Simulation summary

At the DFT (PBEsol) level, Ag2 Ge1 S2 Te1 in Imm2 shows a lowest zone-centre optic mode frequency (negative when imaginary) of 32.62 cm⁻¹. At the hybrid DFT (HSE06) level, Bi substituting for Te (BiTe) in SnTe2 (tin ditelluride) in C2/m (1 in every 16 substituted) shows a DOS near E_F (about ±0.4 eV) of 0.513 states/eV per atom. At the DFT (r2SCAN) level, the (110) surface of Sc5CoAg4 in P4/mmm (4.6 Å film) shows a WF of 3.48 eV. At the BLYP level, monoclinic CaGe2O5 shows a theoretical widest DOS gap near the Fermi level E_F of 2.883 eV and a theoretical gap between the highest occupied and lowest unoccupied levels of 2.883 eV. At the EV93 level, kosmochlor (NaCrSi2O6) shows a maximum spin magnetic moment on a single atom of 2.832 μB. Experiment gives it an ordered moment of 2.3 μB (for Cr). At the DFT (r2SCAN) level, a slab cut parallel to the (100) plane of Nb1 Zr2 (~8 Å thick, outermost Nb replaced by V) shows a DOS near E_F (about ±0.2 eV) of 1.391 states/eV per atom. At the DFT (PBEsol) level, TaO2 (tantalum dioxide) in I4_1/a shows a DOS near E_F (about ±0.4 eV) of 0.157 states/eV per atom. At the hybrid DFT (HSE06) level, the (010) Ru1 Si1 Ta1 surface in Pnma (slab thickness = 5.8 Å) shows a DOS near E_F (about ±0.2 eV) of 0.619 states/eV per atom. At the DFT (PBEsol) level, S substituting for C (SC) in C1 Sn1 Y3 in R-3m (1 in every 7 substituted) shows a DOS near E_F (about ±0.4 eV) of 0.470 states/eV per atom. At the hybrid DFT (HSE06) level, the (110) surface of Cu2HfSe2Te in C2/m (3.8 Å film) shows a theoretical band gap of 1.98 eV. According to PBEsol+DMFT, Mo1 Ni3 P3 W2 in Amm2 has a max. long-lived d moment (PM state) of 0.159 μB, a max. d-shell μ_inst of 1.749 μB and a quasiparticle mass enhancement factor m*/m_b of 1.118. According to r²SCAN+D4, the (100) surface of MgCu2Zn4 in I4/mmm (9.5 Å film) has a surface energy γ of 1.42 J/m^2. At the DFT (r2SCAN) level, Ga6 Hf1 Ir2 Zr3 in R3m shows a density of 10.44 g/cm^3, an avg. NN distance r_NN of 2.729 Å, a lattice parameter a of 5.223 Å, a lattice parameter c of 25.36 Å, an average nearest-neighbor distance around Hf (CN = 16) of 3.086 Å and an average nearest-neighbor distance around Zr (CN = 16) of 3.088 Å. According to rev-vdW-DF2, a neutral Zr antisite on the Hf site (ZrHf) in Ge2 Hf1 Zr1 in R-3m (supercell size: 28 atoms, reference: pure elements) (remark: doubtful: it includes the strain energy of another functional's geometry) has an E_f of -0.32 eV. According to DFT (PBEsol), the (100) surface of ScAlGe in P4/nmm (15.4 Å film) has a WF of 3.94 eV. According to DFT (PBEsol), a neutral vanadium antisite on the Fe site in Fe1 Sb1 V1 in P6_3/mmc (supercell size: 36 atoms, reference: pure elements) (remark: doubtful) has an E_f of 0.21 eV. According to hybrid DFT (HSE06), the (010) F6 Lu1 Rb3 surface in C2/m (slab thickness = 13.1 Å) has an IP of 8.69 eV. According to DFT (r2SCAN), O substituting for N (ON) (site 2 of 4) in Al5 Ga2 N7 in Imm2 (with 14.3% oxygen) has a lattice parameter a of 3.133 Å, a b of 21.88 Å, a lattice parameter c of 4.407 Å, a mean distance between the dopant and its 4 nearest neighbours of 1.959 Å and a lattice volume change on a per-atom basis of 0.891 %. According to DFT (LDA), a neutral Ga antisite on the As site (GaAs) (site 4 of 4) in Al3 As4 Ga1 in P3m1 (supercell of 32 atoms) has a maximum spin magnetic moment on a single atom of 0.000 μB. At the hybrid DFT (HSE06) level, In1 Ni4 Sn6 in I-42m shows a theoretical band gap of 0.00 eV. At the optB88-vdW level, V2Ir3Zn in P4/mmm shows a DOS near E_F (about ±0.4 eV) of 0.859 states/eV per atom. According to MS-PBEl, Ge substituting for C (GeC) (4-fold site) in Al2 C5 Si2 Zr2 in R-3m (1 in every 15 substituted) has an energy of substitution of 4.51 eV. According to HISS, the (10-10) Al3 Rh2 surface in P-3m1 (slab thickness = 10.8 Å) (remark: doubtful) has a DOS near E_F (about ±0.2 eV) of 0.345 states/eV per atom. At the SOGGA level, Fe substituting for Mn (FeMn) in L12 MnPt3 in Pm-3m (1 in every 8 substituted) shows a spin polarization near the Fermi level of 26.61 %, a total spin moment per cell of 33.93 μB and a maximum spin magnetic moment on a single atom of 3.708 μB.